Computed values

According to MACE-MPA-0 (machine-learned potential), Na₂BeSiO₄ (Pc) has an E_form of -2.59 eV per atom.
At the PBE level, La₂CdGe (Amm2) shows a ρ of 6.523 g/cm3, a nearest-neighbor distance averaged over all atoms of 3.030 Å, an a-axis length of 4.418 Å, a b of 4.544 Å, a length of lattice vector c of 11.74 Å and a mean distance d_avg of the 2 nearest atoms from the Ge site of 2.837 Å.
According to LDA, AlCu (P-6m2) has an average DOS within approximately ±0.2 eV of the Fermi level of 0.226 states/eV per atom and an average band velocity magnitude at EF of 8.147 10⁵ m/s.
According to PBEsol, ordered Mg₀.₂₅Zn₀.₇₅O (Amm2) (ε_[010] = -3.6%, uniaxial) (remark: doubtful) has a static εr of 8.8.
Experiment gives LiHFePO5 (tavorite, P-1) a density of 3.288 g/cm³. At the PBE level, LiHFePO5 (P-1) (spins alternating (001) planes) shows a ρ of 3.214 g/cm3 and a nearest-neighbor distance averaged over all atoms of 1.528 Å.
According to rSCAN, WMo₂Si₆ (C222) (+1% (010) biaxial strain) has a strain energy of 4.190 meV per atom and an average in-plane stress (tensile positive) of 5.048 GPa.
According to EAM (force field), Ti2CuAl (Cmmm) has an atomic volume of 16.0 Å3/atom.
At the GFN1-xTB (tight binding) level, GeSi2 (Imm2) shows a frequency of the lowest Γ-point optical mode (negative values denote imaginary frequencies) of 87.18 cm-1.
At the PBEsol level, La₂ScAlO₆ (P4/mmm) (P = 5 GPa) (remark: without LO-TO splitting) shows a top zone-centre optical mode of 787 cm-1.
At the PET-MAD-S 1.6 (machine-learned potential) level, Cs₄WSeO₆ (P3) shows an atomic volume of 26.5 Å3/atom.
At the optB86b-vdW level, TiCrN₂ (P4/mmm) (+1.2% (110) biaxial strain) shows a net magnetization of 0.61 μB per atom.
According to PBE, Ga₂AlN₃ (P3m1) (P3m1 site ordering, fraction of unlike pairs = 17%) has an a-axis length of 3.188 Å, a length of lattice vector c of 15.52 Å, a ρ of 5.067 g/cm3 and a nearest-neighbor distance averaged over all atoms of 1.936 Å.
According to optB86b-vdW, an ultrathin sheet of CoPdBr₄ (keeping the CoNiBr₄ lattice) has a net magnetization of 0.48 μB per atom.
At the PET-MAD-S 1.6 (machine-learned potential) level, β-Ge3N4 (P63/m) shows an atomic volume of 12.3 Å3/atom.
In the lab, BiFeO3 (perovskite) shows a saturation moment per atom of 0.01 μB (in a saturating field, 5 K, weak ferromagnetism of canted antiferromagnet, epitaxial film, SQUID magnetometry). According to PBE, rhombohedral bismuth ferrite (R3c) has a net magnetization of 0.00 μB per atom.
When Si (Fd-3m) is measured, the volume is 20.02 Å³/atom (diffraction). According to PBE, 4H-silicon has an atomic volume of 20.4 Å3/atom.
At the HSE06@PBE level, an ultrathin sheet of germanium selenide shows an ionization potential of 4.40 eV.
According to PBE, Sr₂TiPbO₆ (P4/mmm) has a frequency of the lowest Γ-point optical mode (negative values denote imaginary frequencies) of -259.9 cm-1.
At the LDA level, TaVS₅ (Pm) (P = 6 GPa) shows an average DOS within approximately ±0.2 eV of the Fermi level of 0.414 states/eV per atom.
At the HSE06@PBE level, MgCd₂Se₃ (I-4m2) shows a calculated Eg of 1.88 eV.
At the GFN1-xTB (tight binding) level, ordered Sn₀.₁₂₅Si₀.₈₇₅ (R3) (keeping the GeSi₇ lattice) shows an average DOS within approximately ±0.2 eV of the Fermi level of 0.147 states/eV per atom.
According to PBEsol, ordered Nb₀.₅Ta₀.₅N (P-3m1) has a ρ of 11.80 g/cm3, a nearest-neighbor distance averaged over all atoms of 2.215 Å, an a-axis length of 2.899 Å, a length of lattice vector c of 5.839 Å and a mean distance d_avg of the 6 nearest atoms from the Nb site of 2.233 Å.
According to r2SCAN, TiGeN₂O (Cc) (+1.5% [001]/[100] shear strain) has a mh* (harmonic average over directions) of 2.061 m0, a strain energy of 0.281 meV per atom and a shear component of the stress tensor of 0.388 GPa.
At the PBEsol level, Pt₃NiGe₂Si₂ (Pm) (ε_[001] = +1.2%, uniaxial) shows an average DOS within approximately ±0.4 eV of the Fermi level of 0.297 states/eV per atom, a strain energy of 1.003 meV per atom and a longitudinal stress in uniaxial tension (+) or compression (−) of 1.724 GPa.